Calculated properties

Within r2SCAN meta-GGA, a sheet of VZrHfTe₆ (#8) (1-layer) is found to have a work function of 5.2 eV. A neutral Ga vacancy (site 1 of 8) in a sheet of Ga8Se5S3 (32-atom cell) was studied in r²SCAN+D3(BJ) (remark: doubtful), where its work function equals 6.2 eV. Within r2SCAN meta-GGA, a sheet of NbMoS4 (Cm) (1 layer) is found to have a work function of 6.2 eV. The neutral antimony vacancy in a sheet of BSb (calculated in a cell of 32 atoms) was studied in DFT (PBEsol), where its work function equals 4.9 eV. Within DFT (PBE), a (010)-oriented NiRuSi₂ surface (#31) (5.5-Å-thick slab) is found to have a work function of 4.8 eV. a (010)-oriented B27 TiSi surface (9.1-Å-thick slab) was studied in r2SCAN meta-GGA, where its work function equals 3.9 eV. Within DFT (PBE), a (111)-oriented Fe surface (#225) (7.9-Å-thick slab) (remark: doubtful) is found to have a work function of 5.1 eV. Measurements on Fe (Im-3m) find a work function of 4.81 eV ((111) face). a (112̄0)-oriented AlB2-type ZrB₂ surface (7.9-Å-thick slab) was studied in r²SCAN+rVV10, where its work function equals 4.0 eV. When ZrB2 (P6/mmm) is measured, the work function is 3.7 eV (probably effective work function, thermionic emission). Within r²SCAN+D3(BJ), a sheet of HgCdPCl (#160) (3 layers thick) (remark: doubtful: the k-mesh, or the interpolation on it, may be too coarse) is found to have a work function of 4.1 eV. A neutral Re vacancy in a sheet of MoReS4 (36-atom cell) was studied in r2SCAN meta-GGA, where its work function equals 5.0 eV. Within PW91, a (101̄0)-oriented NiPd surface (#166) (3.8-Å-thick slab) is found to have a work function of 4.8 eV. a (0001)-oriented trigonal Te surface (#152) (7.9-Å-thick slab) was studied in DFT (PBE), where its work function equals 4.6 eV. When Te (P3121) is measured, the work function is 4.95 eV. Within DFT (PBEsol), the (100) surface of TaNi3 (Pmmn) (6.3 Å film) is found to have a work function of 4.9 eV. a (112̄0)-oriented CoRh surface (#187) (3.9-Å-thick slab) was studied in DFT (PBEsol), where its work function equals 4.6 eV. Within r2SCAN meta-GGA, Sb substituting for Pt in a sheet of PtSe2 (1 in 12) (remark: doubtful: a missing or small moment may come from starting with too little spin, or none) is found to have a work function of 4.6 eV. Within DFT (PBE), a (001) film of Pt₂Mo (t ≈ 12 Å, outermost Pt atoms replaced with Ni) is found to have a work function of 4.5 eV. a (001)-oriented MnP-type PtSi surface (12.0-Å-thick slab) was studied in RPBE, where its work function equals 4.6 eV. When PtSi (Pnma) is measured, the work function is 4.97 eV. The (001) surface of NiAl2 (Immm) (12.0 Å film) was studied in r2SCAN meta-GGA, where its work function equals 4.2 eV. Within DFT (PBE), a (112̄0)-oriented Si₃CGe₂ surface (#156) (7.3-Å-thick slab) is found to have a work function of 4.7 eV. Within DFT (PBEsol), a (110)-oriented NiPd₂Co surface (#25) (8.5-Å-thick slab) is found to have a work function of 5.1 eV. Within r2SCAN meta-GGA, a (010)-oriented W₃Ge₂Si₄ surface (#12) (4.6-Å-thick slab) is found to have a work function of 4.6 eV. a (100)-oriented ordered Hf₀.₅Ti₀.₅Si surface (#31) (7.4-Å-thick slab) was studied in DFT (PBEsol), where its work function equals 3.8 eV. a (001)-oriented MoWC surface (#14) (12.1-Å-thick slab) was studied in DFT-LDA, where its work function equals 4.2 eV. a (110)-oriented L10 CuNi surface (3.5-Å-thick slab) was studied in DFT (PBE), where its work function equals 4.9 eV. Within DFT-LDA, a sheet of SnVS₃Se (#11) (2 layers thick) is found to have a work function of 5.8 eV. A (001) film of K (t ≈ 8 Å, outermost K atoms replaced with Cs) was studied in DFT (PBEsol), where its work function equals 2.0 eV. Within DFT (PBE), a (100)-oriented Fe₂LaSi₂ surface (#139) (8.1-Å-thick slab) (remark: doubtful) is found to have a work function of 4.1 eV. A sheet of BiSbSTe₂ (#160) (3 layers thick) was studied in PBE+D3(BJ) (remark: doubtful), where its work function equals 5.8 eV. Within DFT (PBE), a (101̄0)-oriented ReTiSi surface (#189) (19.7-Å-thick slab) is found to have a work function of 4.5 eV. Within DFT (PBE), a (11-20) film of MoC (about 7 Å thick, with Ge for the outermost C) is found to have a work function of 4.7 eV. a (110)-oriented NiPtRu₂ surface (#99) (7.6-Å-thick slab) was studied in DFT (PBEsol), where its work function equals 5.2 eV. Within revPBE, a (001)-oriented PdCoSi₂ surface (#4) (4.6-Å-thick slab) is found to have a work function of 4.5 eV.